DFT results

aluminum antimonide (AlSb) (space group F-43m), (1 1 0) surface, 4.4 Å slab
functional: SCAN
ionization energy: 5.33 eV
expt.: ionisation energy 5.22 eV ((110) face)

Pb3S2Se(10-10) slab (space group P-3m1), 11.0 Å slab
functional: DFT-PBEsol
ionization energy: 4.86 eV

ordered Sn0.5Ge0.5O2(0 1 0) slab (space group P21/c), 4.7 Å slab
functional: DFT-PBE
ionization energy: 8.16 eV

PdPtTe2S2, 2D slab
functional: DFT-PBE
ionization energy: 4.93 eV

alpha-PbO2-type germanium dioxide(1 0 0) slab (space group Pbcn), 8.8 Å slab
functional: revPBE
ionization energy: 8.24 eV

RbLiO(11-20) slab (space group P63/mmc), 6.8 Å slab
functional: r2SCAN+rVV10
ionization energy: 2.00 eV

4H-zinc sulfide(11-20) slab, 7.7 Å slab
functional: DFT-PBE
ionization energy: 6.20 eV
expt.: ZnS (phase not stated): ionisation energy 7.5 eV

GaAl2SbAs2(1 0 0) slab (space group I-4m2), 6.3 Å slab
functional: DFT (r2SCAN)
ionization energy: 5.13 eV

K2PtS2(0 1 0) slab (space group Immm), 10.3 Å slab
functional: DFT (LDA)
ionization energy: 4.26 eV

K4BePAs(11-20) slab (space group R3m), 14.2 Å slab
functional: hybrid DFT (HSE06)
ionization energy: 2.97 eV

Ga2AlP3(1 0 0) slab (space group I-4m2), 7.7 Å slab
functional: HSE06@PBE
ionization energy: 5.96 eV

cuprous oxide (Cu2O) (space group Pn-3m), (1 1 1) surface, 9.8 Å slab
functional: DFT-PBEsol
ionization energy: 4.85 eV
expt.: ionisation energy 5.62 eV (cuprite, simple cubic, (111) face, 300 K, photoemission with 6 eV laser light)

CsCl-type CsI (space group Pm-3m), (110) surface, 16.5 Å film
functional: DFT-PBEsol
ionization energy: 4.99 eV
expt.: CsI (Pm-3m): ionisation energy 6.4 eV (photoemission threshold)

InAlO3(11-20) slab (space group R3c), 5.2 Å slab
functional: vdW-DF
ionization energy: 6.51 eV

ferroelectric lithium tantalate(11-20) slab, 7.8 Å slab
functional: WC
ionization energy: 6.89 eV

GaB2N3 (space group Imm2), (100) surface, 5.4 Å film
functional: DFT-PBEsol
ionization energy: 5.91 eV

ordered Sn0.5Ge0.5Te0.5Se0.5, 2D slab
functional: DFT-PBE
remark: doubtful
ionization energy: 4.57 eV

orthorhombic zinc germanium nitride(1 0 0) slab, 8.3 Å slab
functional: DFT-PBE
ionization energy: 5.51 eV

strontium iodide (SrI2) (space group Pnma), (1 0 0) surface, 12.6 Å slab
functional: PBE+D4
ionization energy: 6.34 eV

ordered Bi2S1.5Se1.5 (space group Pm), 2D slab, 1-layer slab
functional: rVV10
ionization energy: 5.49 eV

Cr3AlO4Cl4, sheet
functional: DFT-PBE
remark: doubtful
ionization energy: 5.83 eV

ordered Hf0.5Zr0.5O2(0 1 0) slab (space group Pmmn), 3.6 Å slab
functional: DFT-PBEsol
ionization energy: 6.27 eV

magnesium silicon arsenide (MgSiAs2) (space group Pna21), (0 1 0) surface, 8.4 Å slab
functional: HSE06@PBE
ionization energy: 5.75 eV

In4GaPAs4 (space group Imm2), (010) surface, 6.3 Å film
functional: DFT-PBE
ionization energy: 4.73 eV